Compound & Space group & System & experimental value & Method & Result \\
\hline
cubic InCoHf$_2$ & Fm-3m, no. 225 & (110) surface & - & DFT-r2SCAN & E$_{surf}$ 1.53 J/m2 \\
MnFe2Co3 & P-3m1 & - & - & DFT-r2SCAN & density ρ 8.27 g/cm^3; energy above the lowest-energy combination of other phases 0 meV per atom; cohesive energy E$_c$ 4.68 eV/atom; DOS at E$_F$ 0.15 per eV per atom \\
orthorhombic Pd$_3$Ti$_2$ & Cmcm, no. 63 & - & - & DFT-r2SCAN & bulk modulus B$_0$ 171 GPa \\
monoclinic V$_2$Cu$_5$O$_{10}$ & P2$_1$/c, no. 14 & - & - & r²SCAN+U & formation energy from the elements -1.45 eV/atom \\
rhombohedral ULa$_6$O$_{12}$ & R-3, no. 148 & - & - & DFT-HSE06 & formation energy from the elements -3.60 eV/atom \\
orthorhombic OsCr$_3$Ta$_4$ & Pmmm, no. 47 & nonmagnetic calculation & - & DFT-r2SCAN & shear modulus G 105 GPa; Young's modulus E 277 GPa \\
Ba8Y4CuMo3O24 & I4/m & - & - & DFT-HSE06 & magnetic moment per atom 0.00 μ_B/atom \\
ZnHfO3 & R-3c & - & - & derived from the RPA on formation and cohesion (on r²SCAN's orbitals) & RPA formation energy per O atom -4.80 eV \\
Nb5Ge4 & Pnma & - & - & DFT-r2SCAN & shear modulus G 73 GPa; Young's modulus E 192 GPa \\
rhombohedral InTlS$_2$ & R-3m, no. 166 & - & InTlS2 (monoclinic layered, C2/c): smallest direct gap = 2.28 eV (300 K, optical measurements) & DFT-HSE06 & computed minimum direct energy gap 1.87 eV \\
triclinic PbBa$_2$O$_3$ & P-1, no. 2 & - & - & DFT-HSE06 & magnetic moment per atom 0.00 μ_B/atom \\
tetragonal NiFe$_3$ & P4/mmm, no. 123 & - & - & DFT-r2SCAN & magnetic moment per atom 2.32 μ_B/atom \\